Calculated properties

crystal  space group  case  method  remark  volume [Å³/atom]  observed
Sn2Pt2S7Se  P3m1  -1.5% biaxial strain in the (0001) plane  PET-OMAD-S+D3(BJ) (machine-learned potential)  doubtful: it relaxed to a cell whose proportions differ from the given one's by over 8%  18.5  -
rhombohedral RuWC  R3m  -  DFT (PBEsol)  -  11.5  -
AlCu2InO4  P-3m1  -0.8% biaxial strain in the (0001) plane  DFT (PBEsol)  -  11.7  -
FeNiHgPb  P4mm  -  PET-OMat-S (machine-learned potential)  -  17.7  -
orthorhombic Hg2CoHf3Y3  Amm2  -2.4% uniaxial strain along [010]  DFT (PBEsol)  -  22.5  -
hexagonal Fe3MgB2  P6_422  -  DFT (PBE)  -  10.3  -
trigonal MoVN2  P3m1  -  DFT (PBEsol)  -  9.1  -
hexagonal WMo2N3  P-6m2  -  PET-OMat-S (machine-learned potential)  -  10.2  -
monoclinic Ga2InScO6  Cm  -  MACE-MPA-0 (machine-learned potential)  -  12.4  -
Li3SeS2  P4/mmm  at 20 GPa  PET-OMat-S (machine-learned potential)  -  12.3  -
rhombohedral AlInO3  R-3c  -  MACE-MPA-0+D3(BJ) (machine-learned potential)  -  10.0  -
orthorhombic InScYN3  Imm2  -  PET-OMat-S (machine-learned potential)  -  13.1  -
tetragonal SnFe2Er2  P4/mbm  -  DFT (PBE)  -  20.2  -
monoclinic InGaO3  Cm  -  MACE-MPA-0 (machine-learned potential)  -  12.7  InGaO3 (P63/mmc): volume = 11.42 Å³/atom (diffraction)
Cs3La3Si2Br4  Cc  -  DFT (PBE)  -  42.0  -
rhombohedral AgNi  R-3m  -  DFT (PBE)  -  14.3  -